Computed values

compound; symmetry; case; method; remark; result; expt.
diamond (carbon); -; (111) slab, hydrogen-terminated film, 14.4 Å thick; DFT (PBE); -; "film thickness t between the outermost non-hydrogen atom centers 12.85 Å; shortest distance between non-H atoms 1.537 Å"; -
germanium(II) selenide; -; two-dimensional crystal; SCAN; -; E_vac − E_CBM 3.42 eV; -
(110)-oriented zinc telluride surface; -; thickness t = 4.4 Å; DFT (PBE); -; IP 5.40 eV; ionisation energy = 5.76 eV ((110) face)
YScN2; C2/m; (010) surface, 5.0 Å film; DFT (PBEsol); -; "average nearest-neighbor distance ⟨d_NN⟩ 2.152 Å; separation of the film's two opposite outermost atomic planes 3.269 Å; closest atom–atom distance 2.025 Å"; -
BaSi2; I41/amd; (110) surface, 8.3 Å film; DFT (PBE); -; γ_surf 0.56 J/m^2; -
HfCoNiSi2; I-4m2, tetragonal; Si-site As, 1 of 10 replaced; optB86b-vdW; -; "electronic density of states near the Fermi level (within about 0.4 eV) 0.620 states/eV per atom; spin polarisation near the Fermi level -2.47 %; net spin magnetic moment per cell 3.329 μ_B; maximum atom-resolved spin moment 0.458 μ_B"; -
ilmenite-type zinc metatitanate; -; neutral vacancy on the Zn sublattice, supercell of 40 atoms; DFT (PBEsol); -; "net spin magnetic moment per cell 2 μ_B; maximum atom-resolved spin moment 0.121 μ_B"; -
Ge2SSe; Pm; -; DFT (PBE); -; "calculated widest gap in the density of states around E_F 0.973 eV; calculated energy separation between the highest filled and lowest empty states 0.973 eV"; Ge2SSe (alloy, Pnma): band gap = 1.28 eV (optical absorption)
LaTi2BiO6; R32; Cl substituting for O (3-fold site), 1 in 18; DFT (r2SCAN); -; electronic density of states near the Fermi level (within about 0.4 eV) 0.439 states/eV per atom; -
GeSi2N4; Pm, monoclinic; Si-site Al (site 1 of 4), 1 of 8 replaced; DFT (PBE); doubtful: the moment doesn't fit the electron count, so bands are partly filled on this k-mesh; "net spin magnetic moment per cell 0.727 μ_B; maximum atom-resolved spin moment 0.146 μ_B"; -
InAlS3; R32; Hg substituting for Al, 1 in 6; DFT (PBE); doubtful: it includes the strain energy of another functional's geometry; substitution energy E_sub 3.43 eV; -
(11-20)-oriented PdAgCuIn surface; P3m1, trigonal; thickness t = 9.1 Å; DFT (PBE); doubtful; electronic density of states near the Fermi level (within about 0.2 eV) 0.479 states/eV per atom; -
TeSe2; P4_32_12, tetragonal; neutral Te-on-Se antisite defect, supercell of 24 atoms; DFT (PBE); -; "mean radial displacement of the defect's first coordination shell (positive outward) 0.061 Å; displacement d_max of the most displaced host atom 0.160 Å"; -
La4N3HF2; Pm, monoclinic; -; hybrid DFT (HSE06); doubtful: it includes the strain energy of another functional's geometry; formation energy referenced to the P2/m phases of La4N3F3 and La4N3H3 -1.312 meV/atom; -
WC-type niobium(III) nitride; -; neutral vacancy on the Nb sublattice, 36-atom cell, Nb-rich growth conditions; DFT (PBEsol); -; formation energy E_f 3.77 eV; -
(100)-oriented Sc4O3Se2S surface; C2, monoclinic; thickness t = 17.5 Å; DFT (PBE); doubtful: the cells may differ in a second way, such as a distortion that only some of them made, so their differences needn't come from the stated change; γ_surf -0.33 J/m^2; -